[r²SCAN+D3(BJ)] Lu2Se7Si2 [C2/m, no. 12]: computed Eg = 0.9 eV
[HISS] Hf-Pd-In compound Hf2PdIn [P4/mmm, no. 123]: average DOS within approximately ±0.2 eV of the Fermi level = 0.584 states/eV per atom, Fermi velocity averaged over the Fermi surface = 4.491 10⁵ m/s, shear modulus (VRH average) = 38.69 GPa, Hill-averaged Young's modulus = 105.1 GPa, single-crystal elastic constant C11 = 145.4 GPa, single-crystal elastic constant C12 = 109.5 GPa
[DFT-PBEsol] calcium magnesium cadmium oxide Ca2MgCdO4 [Cmmm, no. 65]: CBM effective mass = 0.26 m_0
[DFT (r2SCAN)] manganese chromium selenide MnCr2Se4 [P-1, no. 2] (remark: doubtful): heat of formation = -0.9 eV atom⁻¹
[DFT-PBEsol] yttrium scandium gallium nitride YSc2GaN4 [Cmmm, no. 65], (001) in-plane biaxial strain of -1.6%: strain energy per atom = 7.779 meV per atom, average of the two in-plane principal stresses (tension taken as positive) = -6.610 GPa
[MACE-MPA-0 (machine-learned potential)] yttrium copper oxide Y2CuO2 [I4/mmm, no. 139]: volume per atom = 18 Å^3/atom
[optB88-vdW] S3SeWZr [P3m1, no. 156]: volume per atom = 21 Å^3/atom
[DFT-PBEsol] Cd2ZnSSe2 [Imm2] (remark: doubtful): εs = 11
[DFT (r2SCAN)] Mg3Te2Cl2 [I213]: mass per unit volume = 3.733 g/cm3, average distance from each atom to its closest neighbor = 2.598 angstrom, length of lattice vector a = 8.921 angstrom, average Mg-site bond length (4 nearest neighbors) = 2.686 angstrom
[SevenNet-l3i5 (machine-learned potential)] La-Ni-Bi compound LaNiBi2 [P4/nmm, no. 129] (remark: without LO-TO splitting): maximum zone-center phonon frequency (no LO-TO splitting) = 126 cm^-1
[DFT (r2SCAN)] L12 Rh3Ti, +1.5% strain applied along the [001] axis: volume per atom = 14 Å^3/atom; vs lab value: unstrained Rh3Ti (Pm-3m): volume = 13.96 Å³/atom (diffraction)
[PET-OMAD-S (machine-learned potential)] CGeSnV [Cc, no. 9], under an applied pressure of 5 GPa: lowest zone-center optical phonon frequency (negative if imaginary) = 68.36 cm^-1